Computed values

[DFT-PBE] tetragonal Sb₂PAs [P4̄m2, No. 115] (remark: without LO-TO splitting): highest-frequency Γ mode without LO–TO splitting = 232 cm^-1
[r²SCAN+D3(BJ)] moncheite (PtTe₂), uniaxial strain ε = +2% along [0001] (remark: without LO-TO splitting): highest-frequency Γ mode without LO–TO splitting = 171 cm^-1
[PET-OMat-S (machine-learned potential)] NbMo [Cmmm], +1.5% biaxial strain in the (100) plane (remark: without LO-TO splitting): highest-frequency Γ mode without LO–TO splitting = 220 cm^-1
[DFT-PBEsol] trigonal Sc₃AlIn₂N₆ [P31m, No. 157] (remark: without LO-TO splitting): highest-frequency Γ mode without LO–TO splitting = 642 cm^-1
[rigid-ion Morse (force field)] orthorhombic TiSiO₄ [Cmmm, No. 65] (remark: without LO-TO splitting): highest-frequency Γ mode without LO–TO splitting = 953 cm^-1
[SevenNet-0 (machine-learned potential)] orthorhombic Hf₂SnSiO₈ [Pmmm, No. 47] (remark: without LO-TO splitting): highest-frequency Γ mode without LO–TO splitting = 820 cm^-1
[PET-OMAD-S (machine-learned potential)] InS, 2D form, uniaxial strain of +1.5% parallel to the shortest primitive vector (remark: without LO-TO splitting): highest-frequency Γ mode without LO–TO splitting = 286 cm^-1
[DFT-PBE] orthorhombic Ta₂O₅ [Cmmm, No. 65], uniaxial strain ε = +1.5% along [100] (remark: without LO-TO splitting): highest-frequency Γ mode without LO–TO splitting = 829 cm^-1
[PET-MAD-S 1.6+D3(BJ) (machine-learned potential)] trigonal Ga₄TeSe₂S [P3m1, No. 156], ε_biax = -3.6% in the (0001) plane (remark: without LO-TO splitting): highest-frequency Γ mode without LO–TO splitting = 348 cm^-1
[DFT-PBEsol] hexagonal HfB₂ (remark: without LO-TO splitting): highest-frequency Γ mode without LO–TO splitting = 825 cm^-1
[WC] trigonal Cu₂InAlO₄ [P3̄m1, No. 164] (remark: without LO-TO splitting): highest-frequency Γ mode without LO–TO splitting = 749 cm^-1
[DFT-PBEsol] PbHgSeTe [P3m1] (remark: without LO-TO splitting): highest-frequency Γ mode without LO–TO splitting = 145 cm^-1
[DFT-PBE] tetragonal LiAgO [P4̄2m, No. 111] (remark: without LO-TO splitting): highest-frequency Γ mode without LO–TO splitting = 705 cm^-1
[DFT-PBEsol] 2H-CuAlO₂ (remark: without LO-TO splitting): highest-frequency Γ mode without LO–TO splitting = 835 cm^-1; vs measured: CuAlO2 (delafossite 3R, R-3m): highest zone-centre phonon = 773 cm⁻¹ (powder, 300 K, Raman spectroscopy)
[CHGNet 0.3.0 (machine-learned potential)] InAs, +2.4% equibiaxial strain in (111), other strain components zero (remark: without LO-TO splitting): highest-frequency Γ mode without LO–TO splitting = 130 cm^-1; vs measured: unstrained InAs (F-43m): highest zone-centre phonon = 215 cm⁻¹ (polycrystal, far-infrared reflectivity)
[rigid-ion Morse (force field)] rhombohedral FeAlO₃ [R32, No. 155] (remark: without LO-TO splitting): highest-frequency Γ mode without LO–TO splitting = 891 cm^-1
[MACE-MPA-0 (machine-learned potential)] orthorhombic AuCuMg₂Si₂ [F222, No. 22] (remark: without LO-TO splitting): highest-frequency Γ mode without LO–TO splitting = 310 cm^-1
[DFT-PBEsol] rutile GeO₂, applied [100]–[001] shear of +4.5% (remark: without LO-TO splitting): highest-frequency Γ mode without LO–TO splitting = 820 cm^-1; vs measured: unstrained GeO2 (rutile-type, P42/mnm): highest zone-centre phonon = 873 cm⁻¹ (300 K, micro-Raman spectroscopy)
[DFT-PBE] Pd2Au [Immm], +4.5% shear strain between [100] and [010] (remark: without LO-TO splitting): highest-frequency Γ mode without LO–TO splitting = 175 cm^-1
[DFT-PBE] wurtzite ZnS [P6₃mc, No. 186] (remark: without LO-TO splitting): highest-frequency Γ mode without LO–TO splitting = 321 cm^-1; vs measured: ZnS (F-43m): highest zone-centre phonon = 276.9 cm⁻¹ (inelastic neutron scattering at room temperature)
[MACE-MPA-0 (machine-learned potential)] MgCdCu2O4 [Pm] (remark: without LO-TO splitting): highest-frequency Γ mode without LO–TO splitting = 500 cm^-1
[DFT-r2SCAN] half-Heusler YPtBi (remark: without LO-TO splitting): highest-frequency Γ mode without LO–TO splitting = 162 cm^-1
[DFT-PBEsol] tetragonal NaLiCu₂Se₂ [P4mm, No. 99] (remark: without LO-TO splitting): highest-frequency Γ mode without LO–TO splitting = 217 cm^-1
[PET-OMat-S (machine-learned potential)] orthorhombic Ni₂FeCo [Pmm2, No. 25] (remark: without LO-TO splitting): highest-frequency Γ mode without LO–TO splitting = 281 cm^-1
[PET-OMAD-S (machine-learned potential)] Na2HgCl3 [P-3m1] (remark: without LO-TO splitting): highest-frequency Γ mode without LO–TO splitting = 210 cm^-1
[PET-OMat-S (machine-learned potential)] Co3Ag3Sn2 [R-3m] (remark: without LO-TO splitting): highest-frequency Γ mode without LO–TO splitting = 208 cm^-1
[MACE-MPA-0 (machine-learned potential)] monoclinic Pt₄Ni₄Ge₃Sn₅ [Pm, No. 6] (remark: without LO-TO splitting): highest-frequency Γ mode without LO–TO splitting = 219 cm^-1
[DFT-PBEsol] orthorhombic LuGaPAs [Pmm2, No. 25], +1.6% equibiaxial strain in (010), other strain components zero (remark: without LO-TO splitting): highest-frequency Γ mode without LO–TO splitting = 301 cm^-1
[DFT-PBE] trigonal ordered Cd₀.₅Zn₀.₅Te [P3m1, No. 156] (remark: without LO-TO splitting): highest-frequency Γ mode without LO–TO splitting = 183 cm^-1
[DFT-PBEsol] GaAlN2 [P3m1] (remark: without LO-TO splitting): highest-frequency Γ mode without LO–TO splitting = 700 cm^-1
[DFT-PBE] cubic K₂TaAsO₆ [Fm3̄m, No. 225] (remark: without LO-TO splitting): highest-frequency Γ mode without LO–TO splitting = 812 cm^-1
[MACE-MPA-0 (machine-learned potential)] SbBN2 [R3m] (remark: without LO-TO splitting): highest-frequency Γ mode without LO–TO splitting = 848 cm^-1